Calculated properties

formula  space group  system  theory  remark  cell volume per atom [Å3/atom]  measured
NaAlS2  No. 166  -  PET-OMat-S (machine-learned potential)  -  21.8  -
Ta3CrAl2C2  No. 156  +2% (0001) biaxial strain  r2SCAN  -  13.8  -
CaBi2HfO6  No. 187  -  PBEsol  -  15.4  -
Li3Y3Pd2PtSi3  Cm  Imm2 order  PET-OMAD-S (machine-learned potential)  -  16.4  -
ordered GaP0.5As0.5  No. 156  -  PBEsol+D3  -  21.4  -
NaBrF2  No. 166  -  r2SCAN  -  17.9  -
Nb3VO10  No. 1  -1.6% (001) biaxial strain  r2SCAN  -  11.4  -
W3S2Se2Te2  P3m1  P3m1 order with 0% unlike pairs  r²SCAN+D3(BJ)  -  21.7  -
C3H12AlN  No. 160  -  r²SCAN+D3(BJ)-ATM  -  9.3  -
CdS  No. 160  -  Stillinger-Weber (force field)  -  24.8  CdS (F-43m): volume 24.81 Å³/atom (diffraction)
ZrTi4Ir  No. 12  -  r2SCAN  -  17.3  -
TaNi2  No. 227  -  mBEEF  -  12.3  TaNi2 (I4/mmm): volume 13.23 Å³/atom (diffraction)
HfFeNiSi2  No. 66  -  PBEsol  -  13.2  -
YRh2Zn3  No. 191  -  HSE12s+SOC  -  16.8  -
C4N5Te3  No. 2  under 4.5 GPa  rVV10  -  14.3  -
H4MnO2Cl2  No. 12  uniaxial [001] strain of +3%  PBEsol  not the ground state  12.7  unstrained H4MnO2Cl2 (C2/m): volume 13.22 Å³/atom (diffraction)
VHfCN  No. 160  uniaxial [1-100] strain of +0.75%  PET-MAD-S 1.6 (machine-learned potential)  -  10.4  -
Ru5RhPt2  P3m1  +1.5% uniaxial strain along [11-20]  PBEsol  -  13.9  -
NbFe3  No. 221  -  MACE-MPA-0 (machine-learned potential)  -  12.6  -
BaSrSbCl  No. 160  -  HSE06  -  38.0  -
ordered In0.4Ga0.6As  No. 44  +1% (001) biaxial strain  MACE-MPA-0 (machine-learned potential)  -  26.2  -
Li10SiP2Se12  No. 105  uniaxial [100] strain of -0.5%  HSE06  -  22.4  -
Sc2TaNbN4O2  No. 6  -  r2SCAN  -  12.1  -
Co2Ag2Ir3  Cm  -  SevenNet-0 (machine-learned potential)  doubtful: it relaxed to a cell whose proportions differ from the given one's by over 8%  14.7  -
Hf2TaRu  No. 123  -  r2SCAN  -  18.4  -
HfTiCoIn  No. 99  uniaxial [110] strain of -1%  SevenNet-l3i5 (machine-learned potential)  -  17.6  -
V3NiCo4Si4  No. 6  -  PET-OMat-S (machine-learned potential)  -  11.9  -
LiMgAg2Au3  No. 5  -  HSE06  -  18.7  -
Zr3Ir2Cu  No. 65  -  PBEsol  -  17.2  -
SnCd6Se5Te2  No. 160  -  r2SCAN  -  31.6  -
ZrHf4Co  P4/mmm  -2.4% uniaxial strain along [001]  PBEsol  -  19.2  -
RbRuSe2  No. 15  under 1.5 GPa  MACE-MPA-0 (machine-learned potential)  -  27.3  -